1. AlGaMg₆ in No. 123: mBEEF (remark: doubtful: it includes the strain energy of another functional's geometry) heat of formation -0.03 eV per atom
2. SiZr₂ in No. 140, -1.2% [110] uniaxial strain: r2SCAN unit-cell parameter a 6.602 Å, lattice parameter c 5.307 Å, calculated density 6.046 g/cm^3, mean nearest-neighbor separation 2.765 Å, shortest Zr–neighbor distance in the first coordination shell 2.810 Å, longest Zr–X distance (X = first-shell neighbor) 3.544 Å; vs measured: unstrained SiZr2 (Al2Cu type, I4/mcm): density 6.04 g/cm³; unstrained SiZr2 (tetragonal, I4/mcm): a = 6.609 Å
3. Ta4Ir5P5 in I-4, at 6 GPa: PBEsol (remark: doubtful: two programs disagree under PBEsol) harmonic mean of the directional hole effective masses 2.027 m_e
4. Cu2SiSe3 in Cm, Cm order with 50% unlike pairs: PBEsol (remark: doubtful: it relaxed to a cell whose proportions differ from the given one's by over 8%) heat of formation -0.19 eV per atom
5. PtRh₃Y₄ in No. 123, (110) in-plane biaxial strain of +1%: PBEsol DOS within ~0.2 eV of E_F 0.500 states/eV per atom, average of the two in-plane principal stresses (tension taken as positive) 1.525 GPa
6. Sr7In3O2 in Cmmm, +1% uniaxial strain along [100]: r2SCAN longest In–X distance (X = first-shell neighbor) 3.788 Å, average transverse strain -0.279 %
7. Cr₂O₃ in No. 71, 120° spin spiral: PBEsol mean nearest-neighbor separation 1.968 Å
8. BaO₆PbTa₂ in No. 123, (001) in-plane biaxial strain of -1%: MACE-MPA-0 (machine-learned potential) volume per atom 13.8 Å³/atom
9. C₁₄H₂₀MnN₂S₁₀ in No. 2: rVV10 (remark: without LO-TO splitting) top zone-centre optical mode 3136 cm^-1
10. Ag₆CaSb₂ in No. 123: r2SCAN (remark: doubtful) polycrystalline transverse sound velocity 1.511 km s⁻¹, elastic-constant Debye temperature T_D 182.2 K
11. Cd₂Ge₂PSb₃ in No. 5: HSE06 calculated smallest direct gap 0.355 eV, harmonic mean of the directional hole effective masses 0.064 m_e
12. AsFeIr in No. 189: rSCAN magnetization M 0.97 μ_B/atom
13. As₂CoZr₂ in No. 194: r2SCAN (remark: doubtful) spin polarisation of the electronic states near the Fermi level -39.30 %
14. Sc5SiSeS3 in Cm, -3.6% biaxial strain in the (010) plane, other dimensions held: r2SCAN mean nearest-neighbor separation 2.534 Å, shortest Si–neighbor distance in the first coordination shell 2.520 Å, longest Si–X distance (X = first-shell neighbor) 2.660 Å
15. AgCuGa₂W₄ in No. 6, +3% (001) biaxial strain, out-of-plane dimension fixed: r2SCAN DOS within ~0.2 eV of E_F 0.386 states/eV per atom, average of the two in-plane principal stresses (tension taken as positive) 11.06 GPa
16. C₂₀H₁₂N₄S₄ in No. 15, under 2 GPa: rVV10 lowest zone-centre optic mode frequency (negative when imaginary) 34.35 cm^-1
17. AuCu₂Ni₃Sn₂ in No. 38: SevenNet-l3i5 (machine-learned potential) lowest zone-centre optic mode frequency (negative when imaginary) 62.06 cm^-1
18. BCr₂ in No. 70, (001) in-plane biaxial strain of +2.4%: r2SCAN volume per atom 9.6 Å³/atom; vs measured: unstrained BCr2 (I4/mcm): volume 9.67 Å³/atom (diffraction)
19. C₅V₄W in No. 156: PBEsol DOS within ~0.2 eV of E_F 0.621 states/eV per atom
20. Cu₂SSiTe₃Zn in No. 7: PBEsol+D3(BJ) harmonic mean of the directional hole effective masses 0.288 m_e
21. C₈H₉NSe in No. 2, (001) in-plane biaxial strain of +1.5%: HSEsol calculated smallest direct gap 2.858 eV
22. AlFe₁₄Si in No. 65: HSE06 (remark: doubtful) heat of formation -0.09 eV per atom
23. AgMg₄NiPd₂ in No. 166: PET-OMat-S (machine-learned potential) heat of formation -0.45 eV per atom
24. Bi₂CoFeO₈ in No. 65: LDA+U magnetization M 0.71 μ_B/atom
25. AlAu₂Pd₃ in No. 65, -3% (001) biaxial strain, out-of-plane dimension fixed: PET-OMat-S (machine-learned potential) total energy per atom referenced to zero strain 29.15 meV/atom, average of the two in-plane principal stresses (tension taken as positive) -10.65 GPa
26. InLa₂O₂ in No. 139: PET-OMAD-S (machine-learned potential) volume per atom 23.2 Å³/atom
27. Br₂Ca₃Fe₂O₅ in No. 139: r2SCAN (remark: doubtful: two programs disagree under PBEsol) DOS within ~0.4 eV of E_F 0.191 states/eV per atom
28. F₁₈GeSn₂Sr₃ in No. 155: r2SCAN calculated band gap 6.49 eV
29. C₄Si₂VW in No. 156: PET-OMAD-S (machine-learned potential) incompressibility 219 GPa
30. Ge3SSe3Te2 in P3m1, -2.4% biaxial strain in the (0001) plane: r2SCAN+D3(BJ) volume per atom 23.1 Å³/atom
31. As₆Ca₄Cu₈GaGe in No. 121: HSE06 (remark: doubtful) DOS within ~0.4 eV of E_F 0.247 states/eV per atom
32. In3BP3As in Amm2: sX-LDA (remark: doubtful: the gap is so narrow that the bands may be crossed or inverted) calculated smallest direct gap 0.048 eV